Simulation summary

| Crystal | Space group | Case | Functional | Remark | Result | experimental value |
|---|---|---|---|---|---|---|
| ClCs₃O₄S | P4̄3m | - | vdW-DF2 | - | B_0 27 GPa | - |
| Hf2ZrVN4 | P-6m2 | on the lattice of Hf2ZrTiN4 | DFT (r2SCAN) | - | average DOS within approximately ±0.2 eV of the Fermi level 0.577 states/eV per atom | - |
| Al2PAs | R-3m | +2.4% biaxial strain in the (0001) plane | GFN1-xTB (tight binding) | - | volume 17.3 Å3/atom | - |
| Cu3Ti-type Cu₃Sn | - | -2.4% biaxial strain in the (010) plane | DFT (r2SCAN) | without LO-TO splitting | highest phonon wavenumber at q = 0 (without LO–TO splitting) 238 cm⁻¹ | - |
| BCo₂LaSn₂ | P4/mmm | on the lattice of LaCo2Ga2B | AM05 | - | average DOS within approximately ±0.2 eV of the Fermi level 0.790 states/eV per atom; spin polarisation of the electronic states near the Fermi level -49.42 %; largest single-site spin moment (m_max) 0.467 μB | - |
| K2NiF4-type F₄MgRb₂ | - | +3% uniaxial strain along [100], other dimensions held | DFT (PBEsol) | - | lowest zone-center optical phonon frequency (negative if imaginary) 76.00 cm⁻¹ | - |
| AlIn₂PTe₃ | Cm | - | DFT (r2SCAN) | - | density 5.085 g/cc; nearest-neighbor distance averaged over all atoms 2.601 Å; lattice parameter a 14.24 Å; length of lattice vector b 4.208 Å; unit cell dimension c 7.394 Å; cell angle beta (conventional cell) 98.92 deg | - |
| In2Al2N3As | Pm | - | DFT (r2SCAN) | - | formation energy -0.48 eV atom⁻¹ | - |
| AsIn₅N₂P₂ | R3m | +2.4% biaxial strain in the (0001) plane | DFT (r2SCAN) | - | out-of-plane strain normal to (0001) -1.447 % | - |
| As₃Ga₃In₂P₂ | Imm2 | - | DFT (r2SCAN) | - | volume 23.9 Å3/atom | - |
| rutile tungsten(IV) oxide | - | - | PET-OMAD-S (machine-learned potential) | doubtful: the cells may differ in a second way, such as a distortion that only some of them made, so their differences needn't come from the stated change | highest Γ-point phonon frequency of the simulation cell 734.2 cm⁻¹ | - |
| scandium orthotantalate (ScTaO₄) | I4₁md | on the lattice of IrTaO4 | DFT (r2SCAN) | - | nearest-neighbor distance averaged over all atoms 1.962 Å; Sc-site bond length averaged over the 6 nearest neighbours 2.058 Å | - |
| Cu₂HgS₂Se₂Sn | Fmm2 | - | DFT (PBEsol) | - | volume 22.4 Å3/atom | - |
| AlAs₄B₂Ga | Amm2 | - | MS2 | - | calculated smallest valence-to-conduction band gap at the same k-point 1.015 eV | - |
| CuMo | Amm2 | - | vdW-DF-cx | - | calculated bandgap 0.00 eV | - |
| CdSnAsSb | R3m | - | PET-OMat-S (machine-learned potential) | - | volume 33.0 Å3/atom | - |
| Mo₂PtTi₂ | I4/mmm | - | DFT (r2SCAN) | - | density 10.28 g/cc; nearest-neighbor distance averaged over all atoms 2.718 Å; lattice parameter a 3.166 Å; unit cell dimension c 15.56 Å; Pt-site bond length averaged over the 8 nearest neighbours 2.730 Å | - |
| AsGa₃InSb₃ | R3m | - | PET-OMat-S (machine-learned potential) | - | G_H 24.00 GPa; Hill-averaged Young's modulus 60.74 GPa; elastic modulus C11 76.74 GPa; elastic modulus C12 27.36 GPa; elastic modulus C13 22.55 GPa; elastic modulus C33 90.10 GPa | - |
| AgPtTi₂ | P4/mmm | - | DFT (PBEsol) | - | density 10.67 g/cc; nearest-neighbor distance averaged over all atoms 2.793 Å; lattice parameter a 3.949 Å; unit cell dimension c 3.979 Å; Ag-site bond length averaged over the 12 nearest neighbours 2.800 Å | - |
| BaCa₃Te₄ | P4/mmm | - | PBE0+SOC | - | calculated bandgap 2.56 eV | - |
| orthorhombic copper metagermanate | - | +1% biaxial strain in the (001) plane | HSE03 | not the ground state | calculated bandgap 3.05 eV | unstrained CuGeO3 (Pmma): optical gap 3.5 eV (roughly, at an unstated temperature, from the absorption edge) |
| HfAuAgZn | F-43m | on the lattice of HfAuCuZn | PET-OMat-S (machine-learned potential) | - | lowest zone-center optical phonon frequency (negative if imaginary) 115.8 cm⁻¹ | - |
| GaMn₂Ti | Fm3̄m | +1.2% biaxial strain in the (001) plane | DFT (PBEsol) | doubtful | volume 12.7 Å3/atom | - |
| niobium(IV) fluoride (NbF₄) | I4/mmm | - | rVV10 | - | volume 13.4 Å3/atom | - |